DFT results

| Crystal | Space group | System | experiment | Theory | Remark | Result |
|---|---|---|---|---|---|---|
| triclinic Pd6Cu2AgZn3 | P-1 | - | - | SG4 | - | heat of formation -0.25 eV/atom |
| monoclinic Pb3Sn3SeS5 | Cm | (100) biaxial strain, ε = -0.75% | - | MACE-MPA-0 (machine-learned potential) | - | strain energy 0.364 meV/atom; average in-plane stress (σ_xx + σ_yy)/2 (tensile > 0) -0.283 GPa |
| orthorhombic Ca4TeSeF4 | Cmmm | - | - | PBEsol | doubtful: it relaxed to a cell whose proportions differ from the given one's by over 8% | heat of formation -3.06 eV/atom |
| orthorhombic InAl3P2As2 | Amm2 | +3.6% uniaxial deformation along [100] | - | r2SCAN | - | calculated energy gap 1.62 eV |
| 4H-silver | - | (0001) in-plane biaxial strain of +2%, no out-of-plane cell relaxation | - | TPSS | - | electronic DOS in a window of about ±0.2 eV centered on the Fermi energy 0.282 states/eV per atom; mean Fermi speed 13.47 10⁵ m/s |
| orthorhombic Mg2Cd2SeS3 | Imm2 | - | - | HSE06 | - | mean interatomic distance between selenium and its 6 nearest neighbouring atoms 2.730 Å |
| tetragonal Sc2FeCuCo4C2 | I4/mmm | 4 GPa | - | r2SCAN | - | lowest optical phonon frequency at Γ (imaginary shown as negative) 75.74 cm^-1 |
| BaSr2Ga3 | P-1 | - | - | r2SCAN | - | calculated energy gap 0.00 eV |
| Mg2ZnN2 | I4/mmm | - | - | HSE06 | - | calculated smallest valence-to-conduction band gap at the same k-point 1.449 eV |
| rhombohedral Sn3SeS5 | R3 | - | - | optB88-vdW | - | lowest optical phonon frequency at Γ (imaginary shown as negative) 63.72 cm^-1 |
| trigonal RbNaTeBr6 | P312 | - | - | PET-MAD-S 1.6 (machine-learned potential) | - | lowest optical phonon frequency at Γ (imaginary shown as negative) 13.60 cm^-1 |
| rhombohedral ordered CdS0.2Te0.8 | R3m | +0.8% uniaxial deformation along [1-100] | - | MN12-SX | - | calculated smallest valence-to-conduction band gap at the same k-point 1.024 eV |
| CsRb2I3 | P-3m1 | - | - | PBEsol0 | - | calculated energy gap 5.50 eV |
| NiSn | Pm-3m | - | NiSn (P63/mmc): volume = 18.18 Å³/atom (diffraction) | LAK | - | V/N 16.7 Å^3/atom |
| orthorhombic TiWGe2Si2 | F222 | - | - | r2SCAN | - | density 8.206 g/cm3; mean distance to the closest neighbouring atom 2.530 Å; lattice parameter a 4.787 Å; lattice constant b 8.557 Å; unit-cell parameter c 8.559 Å; average of the 10 shortest interatomic distances from the W site 2.723 Å |
| 2H-tungsten diselenide | - | applied [11-20]–[0001] shear of +1.5% | unstrained WSe2 (P63/mmc): highest zone-centre phonon = 310 cm⁻¹ (resonant Raman scattering) | HSE06+D3 | without LO-TO splitting | maximum zone-center phonon frequency (no LO-TO splitting) 323 cm^-1 |
| ScNiRhSi2 | I-4m2 | - | - | rSCAN | - | heat of formation -0.92 eV/atom |
| cubic LiScAuAl | F-43m | - | - | LDA | - | m_e* 0.93 m0 |
| hexagonal MnSn | P6/mmm | - | - | PBEsol | - | electronic DOS in a window of about ±0.2 eV centered on the Fermi energy 0.532 states/eV per atom; spin polarisation of the electronic states near the Fermi level -41.09 %; maximum local spin moment 2.278 μB |
| tetragonal B2NAs | P-4m2 | +1.6% axial strain along [001] at fixed cross-section | - | CAM-B3LYP | - | calculated smallest valence-to-conduction band gap at the same k-point 3.905 eV |
| K2AuLiS2 | C2/m | - | - | HSE06 | - | calculated smallest valence-to-conduction band gap at the same k-point 3.055 eV; harmonic average of the effective mass of holes over crystal directions 1.421 m0 |
| monoclinic TaVSi4 | Cm | - | - | r2SCAN | - | density 6.335 g/cm3; mean distance to the closest neighbouring atom 2.533 Å; lattice parameter a 9.209 Å; lattice constant b 2.726 Å; unit-cell parameter c 7.975 Å; β (conventional cell) 115.7 degrees |
| tetragonal Al5N4P | I-4m2 | - | - | HSE06 | - | heat of formation -1.15 eV/atom |
| trigonal Sc2InAl3N6 | P-3m1 | (0001) in-plane biaxial strain of +1.6%, no out-of-plane cell relaxation | - | GAM | - | strain energy 7.498 meV/atom; average in-plane stress (σ_xx + σ_yy)/2 (tensile > 0) 7.676 GPa |
| orthorhombic Mg4Sc4ZnNi | Cmmm | - | - | HSE06 | without LO-TO splitting | maximum zone-center phonon frequency (no LO-TO splitting) 267 cm^-1 |
| trigonal Rb2LiAlF6 | P-3m1 | - | - | PBEsol | - | heat of formation -3.19 eV/atom |
| tetragonal Y2Sc2Si2N | I4/mmm | - | - | BEEF-vdW | - | electronic DOS in a window of about ±0.2 eV centered on the Fermi energy 0.823 states/eV per atom |
| tetragonal Ti5Fe | P4/mmm | - | - | HSE12s | - | lowest optical phonon frequency at Γ (imaginary shown as negative) 133.3 cm^-1 |
| orthorhombic Ba2P | Pnnm | - | - | PET-OMat-S (machine-learned potential) | - | G_Hill 10.47 GPa; E_Hill 27.08 GPa; ν (Hill average) 0.293; longitudinal acoustic velocity (polycrystalline average) 3.125 km s⁻¹; isotropic aggregate V_S 1.690 km s⁻¹; Debye temperature from elastic wave velocities 156.5 K |
| monoclinic Si2Ge3C | Cm | - | - | r2SCAN | - | average distance from the Si site to its first coordination shell 2.010 Å |
| orthorhombic PdNiGe2 | Pmc21 | - | - | HSE06 | - | heat of formation -0.45 eV/atom |
| Ta5Nb3AlGaGe2 | P1 | - | - | HSE06 | - | V/N 16.8 Å^3/atom |